- WC-type niobium mononitride (space group P-6m2, #187): AM05 (remark: doubtful) ħω_p,c 1.423 eV; vs experiment: NbN (Fm-3m): plasma energy 8.89 eV (film, Drude-Lorentz fit to a published dielectric function)
- NaAlGe (space group P4/nmm): PBEsol (remark: doubtful) ħω_p,c 0.437 eV, c-axis resistivity–mean free path product 464.2 10⁻¹⁶ Ω m²